Calculated properties

Calculations on a neutral vacant Se site (site 1 of 5) in a sheet of Sn3SSe5 (cell size N_atoms = 27) with HSEsol (remark: doubtful) yield an ionization potential of 5.8 eV.
With PBEsol, we obtain for ordered Sc0.5In0.5N (space group P3m1, trigonal) a m_e* of 0.20 mₑ.
Calculations on In2AlGaO6 (space group Cm) with LDA yield a computed band gap of 2.0 eV.
With MACE-MPA-0 (machine-learned potential), we obtain for Y2Si3N4O3 melilite a volume of 12 Å³/atom.
With EAM (force field), we obtain for the (111) facet of PdAl2 (space group Fm-3m, cubic) (10.3 Å slab) an E_surf of 0.9 J m⁻².
Calculations on the (0001) facet of trimagnesium diphosphide (space group P-3m1, trigonal) (13.0 Å slab) with optB88-vdW yield an EA of 2.3 eV.
With revPBE, we obtain for the (010) facet of ordered Hf0.5Ti0.5Si (space group Pmc21, orthorhombic) (10.2 Å slab) a DOS within ~0.2 eV of E_F of 0.676 states/eV per atom.
Calculations on the (111) facet of L12 PtCu3 (8.6 Å slab) with PBE yield a mean nearest-neighbour distance of 2.603 Å, a vertical distance between the film's topmost and bottommost nuclei of 6.438 Å and a smallest interatomic separation of 2.590 Å.
With HSE06@PBE, we obtain for a (11-20) film of InGaAlAs3 (about 8 Å thick (on the ordered crystal's own axes)) an EA of 3.8 eV.
In the lab, In2O3 (C-M2O3 type, Ia-3) shows a formation enthalpy of -926 kJ/mol (298 K). With PBEsol, we obtain for Rh2O3(II)-type indium sesquioxide a ΔE_f of -1.6 eV/atom.
With PET-OMat-S (machine-learned potential), we obtain for the (11-20) surface of GaBAs2 (space group R3m) (3.7 Å film) an E_surf of 0.4 J m⁻².
Calculations on Ag6InSn (space group P4/mmm) with PBE yield a length of lattice vector a of 4.245 Å and a c lattice constant of 8.527 Å.
With MACE-MPA-0 (machine-learned potential), we obtain for the (010) facet of TiIrO4 (space group Cmmm, orthorhombic) (12.9 Å slab) an E_surf of 0.6 J m⁻².
Experiment gives Fe0.6Ni0.4 (alloy, Fm-3m) a saturation moment per atom of 1.78 μB (magnetisation). With r2SCAN, we obtain for Fe3Ni2 (space group R-3m, rhombohedral) a magnetic moment of 2.0 μB per atom.
Calculations on the (001) facet of B20 ruthenium monosilicide (4.7 Å slab) with PBE yield an E_surf of 2.0 J m⁻².
With PBE+D3(BJ), we obtain for a neutral vacant S site in InGaSSe (space group R3m, rhombohedral) (28 atoms per supercell, pure elements as reference) an energy of formation of 3.4 eV.